Compound, Space group, System, Method, Remark, Result, observed
Ta2Cr, I4/mmm, "+1% strain along [110], no Poisson relaxation", DFT (r2SCAN), -, ⟨dNN⟩ 2.671 Å; shortest Ta nearest-neighbour distance 2.671 Å; longest Ta bond length in the first coordination shell 3.362 Å, -
Ni2Ga2Se5, P-3m1, -, BEEF-vdW, -, mean density of states in a window of roughly ±0.2 eV centred on EF 0.492 states/eV per atom, -
ScCrIr6, P4/mmm, using the TiCrIr6 cell parameters, PBEsol+DMFT, -, largest long-lived d-shell local moment in the paramagnetic state 0.285 μB; largest equal-time local magnetic moment of any d shell 2.047 μB; ratio of the quasiparticle effective mass to the band mass 1.071, -
stannite Cu2ZnGeSe4, I-42m, -1% biaxial strain in the (100) plane, DFT (r2SCAN), -, average volume per atom 22 Å^3/atom, unstrained Cu2ZnGeSe4 (I-42m): volume 21.73 Å³/atom (diffraction)
Mn5ZnGa4, P4/mmm, +0.8% equibiaxial strain in (001), SevenNet-0 (machine-learned potential), -, average volume per atom 13 Å^3/atom, -
C12H24N2S2, P-1, -, PET-OMat-S+D3(BJ) (machine-learned potential), -, average volume per atom 9 Å^3/atom, -
CuCo5, Cmmm, -, PBEsol+DMFT, -, largest long-lived d-shell local moment in the paramagnetic state 1.036 μB; largest equal-time local magnetic moment of any d shell 1.660 μB; ratio of the quasiparticle effective mass to the band mass 2.455, -
C12H4I4O2S4, P-1, under 1.5 GPa, r2SCAN+D3(BJ)-ATM, -, average volume per atom 16 Å^3/atom, "C12H4I4O2S4 (P-1) at ambient pressure: volume 17.76 Å³/atom (300 K, diffraction)"
ZrAg6Al, P4/mmm, -, DFT (LDA), doubtful: it includes the strain energy of another functional's geometry, formation energy per atom 0.0 eV atom⁻¹, -
Mg2Ge3ZnO6, Pm, -, hybrid DFT (HSE06), -, computed energy band gap 2.0 eV, -
SrHfO3, Cmcm, -2% uniaxial strain along [100], hybrid DFT (HSE06), -, "computed smallest direct gap 4.908 eV; energy difference ΔE with respect to the unstrained lattice 2.339 meV atom⁻¹; uniaxial stress (+ tensile, − compressive) -1.686 GPa", "SrHfO3 (Pnma): band gap 6.1 eV (film, spectroscopic ellipsometry)"
Pd3Si4, C2/m, +2% equibiaxial strain in (001), DFT-PBEsol, -, average volume per atom 16 Å^3/atom, -